Calculated properties

Calculations on the (010) facet of C5Ta2Ti3 in Immm, #71 (4.4 Å slab) with PBEsol yield a WF of 3.60 eV.
With HISS, we obtain for O_i⁰ in Al2BInP4 in R3m, #160 (32-site supercell) a calculated largest spacing between adjacent energy levels near the Fermi level of 0.995 eV and a calculated energy gap between occupied and unoccupied states of 0.995 eV.
With PBEsol+DMFT, we obtain for Fe2OsP4Ru in Pm, #6 a calculated energy gap of 0.00 eV.
Calculations on a two-dimensional structure of ordered HfS0.5Te1.5 in C2/m, #12 (1 ML) with HSE06+D3(BJ) yield an EA of 4.65 eV.
With PBEsol, we obtain for Hg_Ga (site 2 of 2) in Ga3V in I4/mmm, #139 (1-in-27 replacement) a D(E) averaged from about 0.4 eV below to about 0.4 eV above EF of 0.346 states/eV per atom.
With revPBE0, we obtain for BrN3Pb in Pnma, #62 a calculated largest spacing between adjacent energy levels near the Fermi level of 4.247 eV and a calculated energy gap between occupied and unoccupied states of 4.247 eV.
With r²SCAN, we obtain for the (11-20) facet of ordered Rb0.8K0.2H in R-3m, #166 (6.2 Å slab) a calculated minimum direct energy gap of 2.828 eV.
With HSE06, we obtain for a slab cut parallel to the (110) plane of FePd2Zn (roughly 8 angstroms thick) a calculated energy gap of 0.00 eV.
With GAM, we obtain for a two-dimensional structure of ordered PtS0.75Se1.25 (remark: doubtful) an EA of 4.35 eV.
With r²SCAN, we obtain for Cd_Al in Al2GeO4 in Ama2, #40 (1-in-12 replacement) a total spin moment ms of the cell of 1 Bohr magnetons and a largest local spin magnetic moment μ_spin of 0.190 Bohr magnetons.
Calculations on Sn substituting for Si in Sc3SiC in Pm-3m (1 in 8) with MACE-MPA-0 (machine-learned potential) yield an energy of substitution of -0.57 eV.
With HSE06, we obtain for the (100) facet of CuMg3Pd in Cmcm, #63 (8.9 Å slab) a calculated energy gap of 0.00 eV.
Calculations on the (010) surface of MgCu2O3 in Pmmn (14.0 Å film) with r²SCAN (remark: doubtful: it includes the strain energy of another functional's geometry) yield an E_surf of 1.48 J/m^2.
With r²SCAN, we obtain for Rh_Co (next to 8 Al) in Al3Co4Ge in Pmmm, #47 (1-in-16 replacement) a D(E) averaged from about 0.4 eV below to about 0.4 eV above EF of 0.373 states/eV per atom, a spin polarisation of the electronic states near the Fermi level of 41.80 %, a total spin moment ms of the cell of 7.474 Bohr magnetons and a largest local spin magnetic moment μ_spin of 0.692 Bohr magnetons.
Calculations on O'3-NaNiO2 in C2/m, #12 with PET-OMat-S (machine-learned potential) yield a cell volume per atom of 10.2 Å³ per atom. Experiment gives it a volume of 9.98 Å³/atom (diffraction).
With r²SCAN, we obtain for Ag2BS4Sb in Pmn2_1, #31 a lattice parameter a of 8.464 Å, a cell length b of 6.431 Å and a unit-cell edge length c of 6.018 Å.
With PBEsol, we obtain for v_As⁰ (site 4 of 4) in As4Ga5InP2 in Cm, #8 (36-atom host supercell, chemical potentials taken from the elemental phases) (remark: doubtful) a formation energy of 3.00 eV.
With PBEsol+DMFT, we obtain for the (110) surface of MnPt2Al in P4/mmm (4.0 Å film) (remark: not the ground state) a maximum PM-phase persistent d-shell moment of 4.099 Bohr magnetons and an instantaneous d-shell moment (maximum over sites) of 4.173 Bohr magnetons.
Calculations on Cu2Mg4Y in R-3m, #166 with PBEsol yield a second-order elastic constant C33 of 110.2 GPa, a second-order elastic constant C44 of 22.94 GPa, a Hill-averaged Poisson ratio of 0.275, an aggregate compressional wave velocity VP of 4.970 km s⁻¹, an isotropic aggregate VS of 2.768 km s⁻¹ and an elastic Debye temperature θD of 342.5 K.
With HSE06, we obtain for the (010) facet of AgAlSr2 in P2_1/m, #11 (4.7 Å slab) a WF of 2.64 eV.
Calculations on Si_As in As2B3Sb in I-4m2, #119 (1-in-10 replacement) with r²SCAN yield a lattice parameter a of 3.486 Å, a unit-cell edge length c of 14.86 Å, an average distance from the dopant site to its 4 nearest neighbors of 2.061 Å and a change in average atomic volume of -0.558 %.
With r²SCAN, we obtain for the (100) facet of ordered InAs0.5Sb0.5 in C2/m, #12 (13.5 Å slab) an E_surf of 0.61 J/m^2.
With r²SCAN, we obtain for Nb_Rh⁰ (site 4 of 4) in Nb2Rh9Sc in P4/mmm, #123 (48-atom host supercell, chemical potentials taken from the elemental phases) a formation energy of 0.47 eV.
Calculations on As2BaCdSr in Cmc2_1, #36 with r2SCAN+D3(BJ)-ATM yield a cell volume per atom of 30.1 Å³ per atom.
Calculations on a two-dimensional structure of Sc2Se3 in R-3m, #166 (2L) with rVV10 yield an EA of 5.01 eV.
With r²SCAN, we obtain for α-PdTi a D(E) averaged from about 0.2 eV below to about 0.2 eV above EF of 1.031 states/eV per atom and a ⟨vF⟩ of 3.210 10⁵ m/s.
With SOGGA, we obtain for the (11-20) facet of Ir2NiPd in R-3m, #166 (4.0 Å slab) a D(E) averaged from about 0.2 eV below to about 0.2 eV above EF of 1.833 states/eV per atom.
With PET-OMat-S (machine-learned potential), we obtain for the (10-10) facet of Fe3La2 in P-3m1, #164 (10.5 Å slab) an E_surf of 1.11 J/m^2.
With PBEsol, we obtain for a (110) film of SrLa4Ag5 (about 8 Å thick) a D(E) averaged from about 0.2 eV below to about 0.2 eV above EF of 1.133 states/eV per atom.
Calculations on the (11-20) facet of B2GeNb4Sn in P-6m2, #187 (4.9 Å slab) with PBEsol (remark: doubtful) yield a D(E) averaged from about 0.2 eV below to about 0.2 eV above EF of 0.683 states/eV per atom.
With HSE06, we obtain for v_Ge⁰ in Ca2GeIn2Sr in Cmcm, #63 (36-site supercell) a D(E) averaged from about 0.4 eV below to about 0.4 eV above EF of 0.362 states/eV per atom.
Calculations on Cu4S5SeSi2 in Cm, #8 with HSE06 yield a mass per unit volume of 4.147 g/cm^3, an avg. NN distance rNN of 2.186 Å, a lattice parameter a of 6.480 Å, a cell length b of 11.06 Å, a unit-cell edge length c of 6.140 Å and a β (conventional cell) of 90.59 deg.